Simulation summary

crystal	symmetry	case	theory	remark	result	experimental value
InMnGaF₆	P312	ε_biax = -1.5% in the (0001) plane	r²SCAN+rVV10	-	average volume per atom 16.0 A^3/atom	-
IrAlCu₆	P4/mmm	-	DFT (PBEsol)	-	electron-phonon resistivity at 300 K 7.6 μΩ-cm	-
SrLa₂HfO₆	R3̄	-	HSE06 hybrid DFT	-	computed minimum direct energy gap 5.742 eV	-
La2CuZnSi2	Amm2	-	BEEF-vdW	-	computed energy gap 0.00 eV	-
NaCl-type SrSe	-	ε_biax = -1.2% in the (001) plane	mBEEF	-	average volume per atom 30.8 A^3/atom	unstrained SrSe (Fm-3m): volume 30.23 Å³/atom (diffraction)
wurtzite BeS	P6₃mc	ε_biax = -0.75% in the (112̄0) plane	r2SCAN meta-GGA	-	strain energy per atom 1.213 meV/atom; half-trace of the in-plane stress tensor (compression negative) -1.707 GPa	-
Pb₃CdSnS₅	R3m	-	PET-OMat-S (machine-learned potential)	-	K0 56 GPa	-
RbPbI₃	I4/mcm	at the lattice parameters of CsPbI₃	HSE06 hybrid DFT	without LO-TO splitting	highest optical phonon frequency at Γ 109 cm⁻¹	-
ordered Zr₀.₅Ti₀.₅N	R3̄m	-	RPA@r²SCAN	-	E − E(P6̄m2) -98.11 meV/atom	-
In3Ga2B2P7	R3m	-	DFT (PBEsol)	-	elastic stiffness coefficient c44 41.22 GPa; Hill-averaged Poisson ratio 0.290; empirical Vickers hardness estimate 6.087 GPa; vL (polycrystal) 5.605 km/s; vt (polycrystal) 3.049 km/s; elastic Debye temperature θD 374.6 K	-
PbGeP2	I-42d	-	r2SCAN meta-GGA	-	enthalpy of formation 0.07 eV per atom	-
MgPt₂In	I4/mmm	-	HSE06 hybrid DFT	-	K0 153 GPa	-
Sc4Zr2Pd5Pt	C2/m	-	PET-OMat-S (machine-learned potential)	doubtful: the cell and its end members may not have kept one structure	enthalpy of mixing ΔH_mix from the Immm end members Sc₂ZrPt₃ and Sc₂ZrPd₃ 5.479 meV/atom	-
In₂AlAsSb₂	I4̄m2	-	PBEsol+D3	-	computed minimum direct energy gap 0.181 eV	-
BaLaCu2Zn2	P-3m1	-	HSE06 hybrid DFT	-	average volume per atom 25.0 A^3/atom	-
LiNbO3-type LiTaO₃	-	5 GPa	HSE06 hybrid DFT	-	computed minimum direct energy gap 5.579 eV	LiTaO3 (R3c) at ambient pressure: smallest direct gap 4.9 eV (298 K)